DFT results

At the BEEF-vdW level, rhombohedral Y2Ti2Rh3 in R-3m shows a ΔE_f of -0.67 eV atom⁻¹.
According to hybrid DFT (HSE06), hexagonal NbIr3 in P6_3/mmc has a ΔE_f of -0.78 eV atom⁻¹.
According to r2SCAN+rVV10, monoclinic Y3Lu3Ta2O14 in C2 (remark: doubtful: it includes the strain energy of another functional's geometry) has a ΔE_f of -3.79 eV atom⁻¹.
At the MACE-MPA-0 (machine-learned potential) level, tetragonal Cs4TaV3N8 in P-4m2 shows a ΔE_f of -0.80 eV atom⁻¹.
At the DFT (PBEsol) level, monoclinic Ag2SiTe3 in Cm shows a ΔE_f of 0.06 eV atom⁻¹.
At the r2SCAN+D3(BJ) level, AgAuBr4 in C2/m shows a ΔE_f of -0.43 eV atom⁻¹.
At the DFT (PBEsol) level, rhombohedral Mg2Hg2ZnTe5 in R3m (12% unlike-species pairs, R3m ordering) shows a ΔE_f of -0.44 eV atom⁻¹.
According to SevenNet-0 (machine-learned potential), rhombohedral RbUF6 in R-3 has a ΔE_f of -3.42 eV atom⁻¹. When RbUF6 (C2/m) is measured, the formation enthalpy is -2720 kJ/mol (298.15 K, solution calorimetry).
At the DFT (r2SCAN) level, rhombohedral MgHg5Se6 in R32 shows a ΔE_f of -0.35 eV atom⁻¹.
According to OFR2, cubic Hf3AuN in Pm-3m has a ΔE_f of -1.04 eV atom⁻¹.
According to DFT (PBEsol), orthorhombic Al8P5Sb3 in Amm2 has a ΔE_f of -0.35 eV atom⁻¹.
According to r2SCAN+rVV10, monoclinic Mn7In2O6 in C2/m (remark: doubtful: it includes the strain energy of another functional's geometry) has a ΔE_f of -1.43 eV atom⁻¹.
At the PET-OMat-S (machine-learned potential) level, cubic SrCd5 in F-43m shows a ΔE_f of -0.16 eV atom⁻¹.
At the PET-MAD-S 1.6 (machine-learned potential) level, Al4B3P3As4 in R3m shows a ΔE_f of -0.19 eV atom⁻¹.
According to MACE-MPA-0 (machine-learned potential), Pd5Zn3 in Cmmm has a ΔE_f of -0.47 eV atom⁻¹.
According to r2SCAN+D4, monoclinic Cd3AlGa2Bi3Te3 in Cc has a ΔE_f of -0.25 eV atom⁻¹.
At the DFT (r2SCAN) level, tetragonal Y2HfIr3 in P4/mmm shows a ΔE_f of -0.98 eV atom⁻¹.
At the WC level, orthorhombic Ti4Pt2Si3Ge in Amm2 (remark: doubtful: it includes the strain energy of another functional's geometry) shows a ΔE_f of -0.87 eV atom⁻¹.
At the PET-OMat-S (machine-learned potential) level, cubic V7Co in Im-3m shows a ΔE_f of -0.09 eV atom⁻¹.
At the DFT (PBEsol) level, monoclinic Ti2CuAl in P2_1/m shows a ΔE_f of -0.21 eV atom⁻¹.
At the DFT (PBEsol) level, rhombohedral Cu6Sn in R-3m shows a ΔE_f of 0.04 eV atom⁻¹.
According to DFT (PBEsol), cubic Au2ZnGa3 in Pn-3m has a ΔE_f of -0.22 eV atom⁻¹.
According to DFT (r2SCAN), trigonal Al2WO6 in P-31m has a ΔE_f of -2.88 eV atom⁻¹.
At the DFT (PBEsol) level, LuScH4F2 in I4/mmm shows a ΔE_f of -1.44 eV atom⁻¹.